First-principles data

* InGaS2 in R3m, on the lattice of InGaSe2: PET-OMAD-S+D3(BJ) (machine-learned potential) (remark: without LO-TO splitting) top zone-centre optical mode 300 cm⁻¹
* gallium(III) nitride (GaN), +1.5% biaxial strain in the (0001) plane: GGA-PBEsol (remark: without LO-TO splitting) top zone-centre optical mode 665 cm⁻¹; vs expt.: unstrained GaN (P63mc): highest zone-centre phonon = 692 cm⁻¹ (300 K, inelastic x-ray scattering)
* GaHF₂ in #123: GGA-PBE (remark: without LO-TO splitting) top zone-centre optical mode 1829 cm⁻¹
* tin monocarbide (SnC) in #160: GGA-PBE (remark: without LO-TO splitting) top zone-centre optical mode 629 cm⁻¹
* RuCoRh in #156: MACE-MPA-0 (machine-learned potential) (remark: without LO-TO splitting) top zone-centre optical mode 238 cm⁻¹
* MnP₂FeO₆ in #146: SevenNet-l3i5 (machine-learned potential) (remark: without LO-TO splitting) top zone-centre optical mode 1136 cm⁻¹
* w-boron nitride in #186, -0.8% biaxial strain in the (10-10) plane: GGA-PBEsol (remark: without LO-TO splitting) top zone-centre optical mode 1128 cm⁻¹; vs expt.: unstrained BN (hexagonal, AA' stacking, P63/mmc): highest zone-centre phonon = 1366 cm⁻¹ (Raman spectroscopy)
* ordered Mg₀.₅Hg₀.₅I₂ in #115, +1.5% biaxial strain in the (001) plane: CHGNet 0.3.0+D3(BJ) (machine-learned potential) (remark: without LO-TO splitting) top zone-centre optical mode 266 cm⁻¹
* wurtzite cadmium(II) selenide, -1.6% biaxial strain in the (11-20) plane: PBE+D3(BJ) (remark: without LO-TO splitting) top zone-centre optical mode 191 cm⁻¹
* AlGa3N4 in P3m1: GFN1-xTB (tight binding) (remark: without LO-TO splitting) top zone-centre optical mode 522 cm⁻¹
* Sn2Si3GeSb8 in Pm: PET-MAD-S 1.6 (machine-learned potential) (remark: without LO-TO splitting) top zone-centre optical mode 362 cm⁻¹
* AlPt₃ in #221, on the lattice of FePt3: SevenNet-0 (machine-learned potential) (remark: without LO-TO splitting) top zone-centre optical mode 175 cm⁻¹
* KLaSn₂O₆ in #121: SevenNet-0 (machine-learned potential) (remark: without LO-TO splitting) top zone-centre optical mode 706 cm⁻¹
* dimagnesium silicate (Mg₂SiO₄) in #227, +1.8% shear strain between [001] and [110]: r2SCAN+D4 (remark: without LO-TO splitting) top zone-centre optical mode 840 cm⁻¹; vs expt.: unstrained Mg2SiO4 (Fd-3m): highest zone-centre phonon = 834 cm⁻¹ (Raman)
* ordered W₀.₅Mo₀.₅O₃ in #129, +1% biaxial strain in the (110) plane, other dimensions held: PET-MAD-S 1.6 (machine-learned potential) (remark: without LO-TO splitting) top zone-centre optical mode 1006 cm⁻¹
* ordered Sn₁.₅Ge₀.₅C in #119: PET-OMAD-S (machine-learned potential) (remark: without LO-TO splitting) top zone-centre optical mode 546 cm⁻¹